Computed values

With rVV10, we obtain for He (space group Pm3̄n) a computed bandgap of 17.77 eV.

With DFT-r2SCAN, we obtain for zincblende BP (space group F4̄3m) (-2% biaxial strain in the (110) plane) (remark: without LO-TO splitting) a maximum zone-center phonon frequency (no LO-TO splitting) of 863 cm⁻¹. Experiment gives unstrained BP (zinc blende, F-43m) a highest zone-centre phonon of 794 cm⁻¹ (300 K, Raman scattering).

With DFT (LDA), we obtain for Pt₃S₄O₂ (space group R3) an electron band mass of 0.57 mₑ.

Calculations on La₂Cu₂GeGa (space group P6̄m2) with SG4 yield a computed bandgap of 0.00 eV.

Calculations on Hf₂SnS₆ (space group P3̄m1) with r2SCAN+rVV10 yield a lowest zone-centre optic mode frequency (negative when imaginary) of 19.76 cm⁻¹.

With HISS, we obtain for CdMg₂S₂Se (space group R3m) (at 4 GPa) a lowest zone-centre optic mode frequency (negative when imaginary) of 42.26 cm⁻¹.

With HISS, we obtain for SnSi₃GeO₉ (space group C2) a bulk modulus B0 of 120 GPa.

With DFT-r2SCAN, we obtain for GaAl₂P₃ (space group P3m1) (remark: without LO-TO splitting) a maximum zone-center phonon frequency (no LO-TO splitting) of 453 cm⁻¹.

With DFT-PBEsol, we obtain for CsCaScF6 (space group P-6) a cell volume per atom of 13.6 Å³/atom.

With SevenNet-0 (machine-learned potential), we obtain for Na₂Ga₂SSe₃ (space group C2) a bulk modulus B0 of 24 GPa.

With DFT-r2SCAN, we obtain for IrO₂ (space group P4₂/mnm) (+2% uniaxial strain along [100]) a DOS near EF (about ±0.2 eV) of 0.483 states/eV per atom, a strain-induced change in total energy of 1.392 meV atom⁻¹ and a uniaxial stress (tension positive) of 2.161 GPa.

With MACE-MPA-0 (machine-learned potential), we obtain for Ca₂SiGeO₆ (space group Pmc2₁) (remark: without LO-TO splitting) a maximum zone-center phonon frequency (no LO-TO splitting) of 953 cm⁻¹.